Simulation summary

In the lab, LuFe2 (Fd-3m) shows an ordered moment of 1.7 μB (for Fe, by neutron diffraction). With vdW-DF-cx, we obtain for cubic Laves phase LuFe2 a spin moment of Lu of 0.22 μB and a spin moment of Fe of 1.67 μB.

With PBE0, we obtain for LuCo3 (R-3m) a spin moment of Lu of 0.32 μB and a spin moment of Co of 2.08 μB.

Calculations on Lu (P63/mmc) with vdW-DF3-opt2 yield a spin moment of Lu of 0.00 μB.